Simulation summary

1. CsBeF3(001) surface in P212121, orthorhombic, thickness t = 6.5 Å: HISS calculated smallest valence-to-conduction band gap at the same k-point 9.176 eV
2. MnPd3PtZn3 in Pmmm, orthorhombic: r2SCAN meta-GGA isotropic Poisson ratio (VRH) 0.330, longitudinal wave speed c_L in a polycrystal 4.703 km s⁻¹, S-wave velocity of the polycrystalline material 2.368 km s⁻¹, elastic-constant Debye temperature T_D 326.2 K
3. Ba2CaGeTe4 in P2/m: r2SCAN meta-GGA calculated band gap E_g 1.95 eV
4. CuAl4(110) surface in I4/mmm, tetragonal, thickness t = 8.0 Å: r2SCAN+rVV10 calculated band gap E_g 0.00 eV
5. Sn2TiS4TeSe in Cm, monoclinic: rMS-RPBEl calculated band gap E_g 0.00 eV
6. MoSi2C3 in P63mc, hexagonal, Si(Mo)× center, 48-atom supercell, elemental reference states: rev-vdW-DF2 (remark: doubtful: it includes the strain energy of another functional's geometry) energy of formation -0.41 eV
7. TlSe-type thallium indium telluride(101) surface, thickness t = 8.1 Å: HSE06 hybrid DFT calculated band gap E_g 1.38 eV [measured: bulk TlInTe2 (I4/mcm): band gap = 0.86 eV (indirect)]
8. CoPd in P-6m2, hexagonal: r2SCAN meta-GGA electronic DOS in a window of about ±0.2 eV centered on the Fermi energy 0.849 states/eV per atom, spin polarisation near the Fermi level -68.85 %, maximum spin magnetic moment on a single atom 2.224 μ_B [measured: Co0.5Pd0.5 (alloy, Fm-3m): ordered moment = 1.97 μB (for Co, magnetic diffuse neutron scattering)]
9. In8Bi4SeS3 in C222, orthorhombic: HSE06 hybrid DFT electronic DOS in a window of about ±0.4 eV centered on the Fermi energy 0.266 states/eV per atom
10. Cd5S4Se(100) surface in I-4, tetragonal, thickness t = 13.9 Å: r2SCAN+rVV10 specific surface energy 0.92 J/m²
11. Y5ScN6 in C2/m, monoclinic: GGA-PBEsol (remark: doubtful: the gap is so narrow that the bands may be crossed or inverted) calculated band gap E_g 0.04 eV
12. MgZn2P2(11-20) surface in P-3m1, trigonal, thickness t = 5.9 Å: WC (remark: doubtful: it includes the strain energy of another functional's geometry) specific surface energy 0.94 J/m²